According to MACE-MPA-0+D3(BJ) (machine-learned potential), ordered MoS1.5Se0.5 [P-6m2, hexagonal] has an energy relative to the P3m1 order of -1.050 meV/atom.

According to GGA-PBEsol, Hg7S5Se2 [I-4m2] has a formation energy of -0.18 eV per atom.

At the PW91 level, NbMnB [P-62m, hexagonal] shows a calculated band gap of 0.00 eV.

At the r²SCAN+D3(BJ)-ATM level, Al2Ga4P3As3 [P1, triclinic] (-1% uniaxial deformation along [010]) shows an energy relative to the unstrained cell of 0.956 meV/atom and a uniaxial stress, positive in tension of -1.386 GPa.

At the MACE-MPA-0 (machine-learned potential) level, In3P2Sb [Imm2, orthorhombic] (at the lattice parameters of In3As2Sb) shows a bulk modulus of 36 GPa.

At the MACE-MPA-0 (machine-learned potential) level, InAl5PAs5 [Cm, monoclinic] shows a shear modulus (Hill average) of 33.16 GPa, a Young's modulus (Hill average) of 87.17 GPa, a Poisson's ratio (Hill average) of 0.315, a Vickers hardness (empirical estimate) of 5.007 GPa, a longitudinal speed of sound in a polycrystal of 5.665 km/s and a transverse speed of sound in a polycrystal of 2.946 km/s.

According to PET-MAD-S 1.6 (machine-learned potential), Ag3Bi2AsSe6 [P-3m1] has a formation energy of -0.23 eV per atom.

According to vdW-DF-cx, HfTi3N4Cl4 [Cmm2, orthorhombic] has a volume of 17.4 Å³ per atom.

At the MACE-MPA-0 (machine-learned potential) level, rock-salt PaN shows a formation energy of -1.72 eV per atom.

According to PET-MAD-S 1.6 (machine-learned potential), BaZrO2Se [P4/mmm] (remark: without LO-TO splitting) has a highest zone-center phonon of 341 cm⁻¹.

At the PET-OMat-S (machine-learned potential) level, CdSnO2Se [P4/mmm, tetragonal] shows an elastic constant C44 of 19.25 GPa, a Poisson's ratio (Hill average) of 0.281, a longitudinal speed of sound in a polycrystal of 4.678 km/s, a transverse speed of sound in a polycrystal of 2.583 km/s and an elastic Debye temperature of 325.2 K.

At the PBE+D3(BJ) level, ScAgBr4 [P2/m, monoclinic] shows a volume of 28.2 Å³ per atom.

At the GGA-PBEsol level, Co2PdNiGe4 [Pm, monoclinic] (ε_biax = +0.75% in the (001) plane) shows a density of states within about 0.2 eV of the Fermi level of 0.430 states/eV per atom, an energy relative to the unstrained cell of 1.073 meV/atom and a mean in-plane stress, positive in tension of 1.722 GPa.

According to r2SCAN meta-GGA, AlGaNAs [Cm, monoclinic] has a formation energy of -0.42 eV per atom.

According to GGA-PBE, Cu2GaAlO4 [P2/m, monoclinic] (at a pressure of 2.5 GPa) has a volume of 10.7 Å³ per atom.

At the MACE-MPA-0 (machine-learned potential) level, GeTiO4 [P-3m1, trigonal] ([11-20] axis strained by +2.25%, remaining dimensions unchanged) shows an energy relative to the unstrained cell of 3.972 meV/atom and a uniaxial stress, positive in tension of 2.419 GPa.

According to GGA-PBEsol, Y2InGaO6 [R3, rhombohedral] (at a pressure of 4 GPa) has a calculated band gap of 2.96 eV.

According to r2SCAN meta-GGA, Na3CuVO4 [Cmcm, orthorhombic] has a largest spin moment on one atom of 0.550 μB.

At the r2SCAN meta-GGA level, YSc4InN6 [Cm, monoclinic] (-1.5% uniaxial deformation along [010]) shows a volume of 12.1 Å³ per atom.

According to PW91, HfZrTi2Si4 [Pm, monoclinic] (ε_biax = +3.6% in the (001) plane) has a density of states within about 0.2 eV of the Fermi level of 0.309 states/eV per atom.

According to MACE-MPA-0 (machine-learned potential), Mn4SSeTe2 [R3m, rhombohedral] has an elastic constant C44 of 11.93 GPa, a Poisson's ratio (Hill average) of 0.322, a longitudinal speed of sound in a polycrystal of 3.639 km/s, a transverse speed of sound in a polycrystal of 1.863 km/s and an elastic Debye temperature of 203.0 K.

According to GGA-PBEsol, ordered Si0.5Ge0.5O2 [I41md, tetragonal] ([001] axis strained by +2%, remaining dimensions unchanged) has a calculated smallest direct gap of 2.647 eV.

At the DFT-LDA level, Rh [Fm-3m] (at 3 GPa) shows a density of states within about 0.2 eV of the Fermi level of 1.202 states/eV per atom and a mean Fermi velocity of 6.493 10⁵ m/s.

According to PBE+U, Mn4VO8 [C2/m] has a volume of 11.2 Å³ per atom.

At the WC level, Hg2SnS3 [P-3m1, trigonal] shows a density of states within about 0.2 eV of the Fermi level of 0.203 states/eV per atom.

According to GGA-PBE, YFeNi4N8 [F-43m, cubic] has a density of 5.747 g/cm³, a mean distance to the nearest neighbour of 1.864 Å, a lattice constant a of 8.282 Å and a mean distance from the N site to its 4 nearest neighbours of 1.976 Å.

At the PET-OMAD-S (machine-learned potential) level, B1 InN shows a bulk modulus of 172 GPa. In experiments on InN (Fm-3m), the bulk modulus is 163 GPa (rock-salt, high-pressure phase, zero-pressure value, energy-dispersive XRD).

According to r2SCAN meta-GGA, zinc-blende InP [F-43m, cubic] has a lattice constant a of 5.907 Å, a density of 4.698 g/cm³, a mean distance to the nearest neighbour of 2.558 Å and a shortest distance from In to another atom of 2.558 Å. Measurements on it find a = 5.86 Å (single crystal, 300 K) and a density of 4.79 g/cm³ (cubic).

According to GGA-PBEsol, LuNbO4 [P-4m2, tetragonal] has a calculated band gap of 1.36 eV.

According to PET-MAD-S 1.6 (machine-learned potential), KPb2PCl2 [P-6m2, hexagonal] (remark: without LO-TO splitting) has a highest zone-center phonon of 237 cm⁻¹.

At the GGA-PBE level, SnMoSe4 [P-3m1, trigonal] (remark: doubtful) shows a density of states within about 0.2 eV of the Fermi level of 0.287 states/eV per atom.

According to GGA-PBEsol, CuMnO2 [P-1, triclinic] (at a pressure of 5 GPa) has a largest spin moment on one atom of 3.413 μB. As measured, CuMnO2 (triclinic, magnetically ordered, P-1) at ambient pressure has an ordered moment of 3.05 μB (powder, for Mn, earlier neutron diffraction).